First-principles data

[PBEsol] Cs₂AuCuTeSe (space group #8), superlattice period 1 + 1: average volume per atom = 39.4 Å³/atom
[PBEsol] HfGeO₄ (space group #88): average volume per atom = 10.2 Å³/atom; vs measured: volume = 10.34 Å³/atom (diffraction)